DFT results

A neutral Na vacancy defect (Vac_Na) (site 3 of 3) in Na5O6Re (space group C2/m) (36-atom cell, from the pure elements) was studied in rSCAN (remark: doubtful: it includes the strain energy of another functional's geometry), where its formation energy E_f equals 4.22 eV.
the (110) AgCuTi2 surface (space group P4mm) (4.5 Å film) was studied in PBE (remark: doubtful: it includes the strain energy of another functional's geometry), where its γ_surf equals 1.60 J m⁻².
A Zn substitutional (Zn_Ni) in nickel (space group I4/mmm) (under +1.5% of biaxial strain in the (001) plane, 3.7% Zn) was studied in PBE, where its density of electronic states g(E) within roughly 0.4 eV on either side of the Fermi level equals 1.512 states/eV per atom, its electron spin polarization in an energy window around EF equals -65.68 %, its net magnetic moment of the simulation cell (spin only) equals 15.63 μ_B and its highest spin magnetic moment among all atomic sites equals 0.661 μ_B.
Within HSE06, the (010) Fe2O5Sr3 surface (space group Immm) (5.7 Å film) is found to have a highest spin magnetic moment among all atomic sites of 3.279 μ_B.
Within PBE, Se substituting for Cl (site 1 of 2) in Na4Cl3Br (space group Immm) (under -0.75% of biaxial strain in the (100) plane, 8.33% Se) is found to have a unit-cell parameter a of 5.738 Å, a b lattice parameter of 5.853 Å, a lattice constant c of 11.45 Å, an average distance from the dopant site to its 6 nearest neighbors of 2.948 Å and a lattice volume change on a per-atom basis of 0.868 %.
the (111) Cu3Au-type Ir3V surface (6.6 Å film) was studied in rev-vdW-DF2, where its density of electronic states g(E) within roughly 0.2 eV on either side of the Fermi level equals 1.024 states/eV per atom.
the (001) Ni2RuSi6 surface (space group Immm) (11.7 Å film) was studied in PBE, where its γ_surf equals 1.57 J m⁻².
KNaTe (space group F-43m) was studied in PBE+D3(BJ), where its computed energy gap equals 2.12 eV.
Within TPSS, a neutral Cu vacancy defect (Vac_Cu) in MoSi2-type CuHf2 (space group I4/mmm) (27-atom cell) is found to have a density of electronic states g(E) within roughly 0.4 eV on either side of the Fermi level of 0.560 states/eV per atom.
Within PET-MAD-S 1.6 (machine-learned potential), Zn substituting for Ag in AgAuF4 (space group I4/mcm) (1 in 4) is found to have a substitutional energy of -2.18 eV.
Within LDA, AlGa6InN8 (space group Cm) (remark: doubtful: it includes the strain energy of another functional's geometry) is found to have a formation enthalpy of -0.75 eV atom⁻¹.
the (100) AlBi5Ga4 surface (space group Imm2) (9.0 Å film) was studied in PBEsol, where its valence band maximum below the vacuum level equals 4.11 eV.
the (110) indium(III) antimonide surface (13.8 Å film) was studied in rSCAN, where its conduction band minimum below the vacuum level equals 4.03 eV. Experiment gives it an electron affinity of 4.59 eV (single crystal, (110) face, photoelectric threshold minus gap).
Within MACE-MPA-0 (machine-learned potential), a neutral Se-on-Te antisite defect (Se_Te) in Hf2SSe2Te (space group P3m1) (24-atom cell, from the pure elements) (remark: doubtful: it includes the strain energy of another functional's geometry) is found to have a formation energy E_f of -0.85 eV.
Within r²SCAN, PdPt3Al3Ge (space group P1) (remark: doubtful: it includes the strain energy of another functional's geometry) is found to have a mixing energy relative to Pd4Al3Ge and Pt4Al3Ge in the R3 structure of -12.17 meV/atom.
Within PBE, the (001) surface of CaF2 (space group Pnma) (3.5 Å film) (remark: doubtful: it includes the strain energy of another functional's geometry) is found to have a γ_surf of 0.25 J m⁻². Experimentally, CaF2 (Fm-3m) has a surface energy of 0.45 J/m² (experimental).
A sheet of WMoSe3Te (space group C2/m) (2 layers) was studied in HSE06, where its computed minimum direct band gap equals 1.690 eV.
Within PBE, LiHS (space group Pcca) is found to have a unit-cell parameter a of 12.36 Å, a b lattice parameter of 3.940 Å and a lattice constant c of 7.878 Å.
The (110) surface of Na3Bi (space group Fm-3m) (5.4 Å film) was studied in PBEsol, where its γ_surf equals 0.32 J m⁻².
the (001) Cr2O6V surface (space group P42/mnm) (12.8 Å film) was studied in RPBE, where its highest spin magnetic moment among all atomic sites equals 2.285 μ_B.
Within r²SCAN, the (0001) LiZn3 surface (space group P63/mmc) (4.3 Å film) is found to have an average nearest-neighbour interatomic distance of 2.646 Å, a slab thickness between the outermost nuclei of 2.972 Å and a min. internuclear distance of 2.609 Å.
I substituting for Te (I_Te) (3-fold site) in a sheet of GeSb2Se2Te2 (1 in 8) was studied in PBEsol (remark: doubtful: the moment doesn't fit the electron count, so bands are partly filled on this k-mesh), where its net magnetic moment of the simulation cell (spin only) equals 0.533 μ_B and its highest spin magnetic moment among all atomic sites equals 0.024 μ_B.
Within PBEsol, PtPd2Bi3 (space group R-3c) is found to have a volume per atom of 22.3 Å³/atom.
Cd5S4Se (space group Imm2) was studied in r²SCAN, where its unit-cell parameter a equals 4.195 Å, its b lattice parameter equals 20.99 Å, its lattice constant c equals 5.930 Å, its density ρ equals 4.893 g/cm³, its average nearest-neighbour interatomic distance equals 2.556 Å and its min. internuclear distance equals 2.545 Å.
Within SevenNet-0+D3(BJ) (machine-learned potential), IrBr3 (space group C2/m) is found to have a formation enthalpy of -0.52 eV atom⁻¹. When it is measured, the formation enthalpy is -33.1 kcal/mol (298 K).
A sheet of alpha-GeSe (space group Pnma) (3 layers) was studied in HSE06@PBE, where its computed energy gap equals 1.40 eV. When GeSe (Pnma) is measured, the band gap is 1.26 eV (nanostructure, 4 layers, diffuse reflectance).
the (11-20) SSeZn2 surface (space group R3m) (5.8 Å film) was studied in PW91, where its computed minimum direct band gap equals 2.216 eV.
Within PBEsol, Ta substituting for Nb (Ta_Nb) in NbPt2Si3 (space group Pmc21) (1 in 4) is found to have a substitutional energy of 0.27 eV.
Within PET-OMat-S (machine-learned potential), AlGa2In3N6 (space group P31m) is found to have a formation enthalpy of -0.31 eV atom⁻¹.
Within PET-OMat-S (machine-learned potential), the (10-10) PtTe surface (space group P63/mmc) (11.0 Å film) is found to have a γ_surf of 0.31 J m⁻².
tantalum monocarbide (space group Immm) was studied in PBEsol, where its density of electronic states g(E) within roughly 0.4 eV on either side of the Fermi level equals 0.320 states/eV per atom.
the (0001) epsilon-iron surface (5.7 Å film) was studied in PBE (remark: doubtful), where its γ_surf equals 2.82 J m⁻². Experimentally, Fe (phase not stated) has a mean surface energy of 1.95 J/m² (crystal-vapor).